Calculations on InTe (No. 194) with PBE+D3(BJ) yield a K_0 of 23 GPa. As measured, InTe (I4/mcm) has a bulk modulus of 28.7 GPa (high-pressure diffraction). With GFN1-xTB (tight binding), we obtain for Co3IrSi4 (No. 146) (+1% uniaxial strain along [0001]) (remark: without LO-TO splitting) a highest Γ-point phonon frequency of 385 cm^-1. Calculations on CaZn3O4 (R3m) (-2.4% uniaxial strain along [11-20]) with GGA-PBEsol yield a cell volume per atom of 13 Å³/atom. Calculations on a 2D form of ordered SnSe0.5Te0.5 with MS2 yield a conduction band minimum below the vacuum level of 3.7 eV.